Simulation summary

* Al2 Ni1 Ti1 (#63), using the ScNiAl₂ cell parameters: DFT-r2SCAN electrical resistivity at 300 K 69.9 uOhm cm
* ordered Na₀.₅K₀.₅H (#160): DFT-r2SCAN (remark: doubtful) hole eff. mass (directional harmonic avg.) 1.328 m₀
* Au1 Ga1 Se2 (#84), +2% (110) biaxial strain: PET-OMat-S (machine-learned potential) lowest ω_opt(Γ) (< 0 if imaginary) 40.34 1/cm
* ordered Cd₀.₂₅Hg₀.₂₅Zn₀.₅S (#8): DFT-PBEsol (remark: doubtful) average ε_∞ 7.028, long-wavelength index of refraction (isotropic average) 2.651
* Ag1 Ga5 Ta2 (#123): DFT-PBEsol (remark: without LO-TO splitting) highest-frequency Γ mode without LO–TO splitting 208 1/cm
* C5 Nb2 Si3 (#160): DFT-r2SCAN density of states N(E) averaged over approximately E_F ± 0.2 eV 0.380 states/eV per atom
* Co1 Ru5 Ta2 (#139): DFT-HSE06 V/N 13.9 Å3/atom
* O5 S1 Sc2 Sr3 (#123), +1.5% (001) biaxial strain: M08-HX computed E_g 6.78 eV
* I2 K6 O1 S1 (#225): DFT-PBEsol B_0 17 GPa
* Pb3O4 (Pbam): AK13 average ε_∞ 5.394, long-wavelength index of refraction (isotropic average) 2.322 [experiment: Pb3O4 (P42/mbc): refractive index 2.42 (at 671 nm, mineralogical index in lithium light)]
* Pd1 Ru1 Zn2 (#225): DFT-r2SCAN enthalpy of formation -0.22 eV per atom
* Cu1 La1 Mg1 P2 (#156): WC hole eff. mass (directional harmonic avg.) 0.389 m₀